Computed values

formula	space group	case	experiment	theory	volume [Å³/atom]
rhombohedral GaGe2Sb	R3m, No. 160	-	-	r2SCAN	25.9
tetragonal BC2NaO6	I-42d, No. 122	-	-	HSE06	12.1
monoclinic Ga3N2 (gallium nitride)	Pm, No. 6	-	-	r2SCAN	12.9
monoclinic InTiO3 (indium titanium oxide)	P2/m, No. 10	-	-	r2SCAN+U	13.1
Fe4Co3Ni	Im-3m	-	-	PBEsol	11.0
orthorhombic intermetallic Mg2ZrAu	Ama2, No. 40	-	-	r2SCAN	19.9
monoclinic Sn3Se5 (tin selenide)	P2_1/m, No. 11	-	-	r2SCAN+rVV10	26.8
tetragonal K2Na3B3 (potassium sodium boride)	I4/mmm, No. 139	-	-	r2SCAN	33.5
monoclinic Be15Al4O21 (beryllium aluminum oxide)	Cm, No. 8	-	-	PBE0	7.4
tetragonal Mn3FeGe3 (manganese iron germanide)	P4/nmm, No. 129	-	-	r2SCAN	15.0
orthorhombic NiZnP2 (nickel zinc phosphide)	Cmcm, No. 63	-	-	r2SCAN	16.6
Au2HfO5	I41/amd	-	-	r2SCAN	12.0
tetragonal Mo4Te3 (molybdenum telluride)	P4/nmm, No. 129	-	-	r2SCAN+rVV10	20.7
tetragonal intermetallic FeCoPt2	P4/mmm, No. 123	-	-	r2SCAN	13.7
rhombohedral BiScTe3 (bismuth scandium telluride)	R3m, No. 160	-	-	r2SCAN+rVV10	32.3
Fe2CuBe2Al	P4/mmm	-	-	r2SCAN	10.7
NaAgCuAuS2	P2/c	-	-	r2SCAN	19.6
Ti2VO6	Cc	-	-	r2SCAN+U	10.3
monoclinic ZrTaB2 (zirconium tantalum boride)	P2_1/m, No. 11	nonmagnetic calculation	-	r2SCAN	12.3
β-TeO2	Pbca	-	volume = 15.36 Å³/atom (diffraction)	r2SCAN	15.9
InVTe3	P21/m	-	-	r2SCAN+rVV10	30.0
Mn4Co8Ge3P	I4/mmm	-	-	r2SCAN	11.3
orthorhombic intermetallic MnFe2	Cmcm, No. 63	-	-	r2SCAN	13.1
triclinic B2CaO6Te	P-1, No. 2	-	-	r2SCAN	12.6
monoclinic BrI2Zr	C2/m, No. 12	-	-	r2SCAN+D4	36.1
trigonal CsInZr6F26 (cesium indium zirconium fluoride)	P3m1, No. 156	-	-	r2SCAN+rVV10	14.9
ThTi6N2	P21212	-	-	r2SCAN	15.6
orthorhombic aluminum sulfide	Pbcn, No. 60	-	-	r2SCAN	16.9
monoclinic AuCrF3 (gold chromium fluoride)	C2/m, No. 12	-	-	r2SCAN+U	17.0
orthorhombic Sm2MoMn3Ge4 (samarium molybdenum manganese germanide)	C222, No. 21	-	-	r2SCAN	18.7
monoclinic Ni2HfO4 (nickel hafnium oxide)	P2_1/c, No. 14	-	-	r2SCAN+U	10.8
tetragonal intermetallic AmCo2	I4_1/amd, No. 141	-	-	r2SCAN	17.8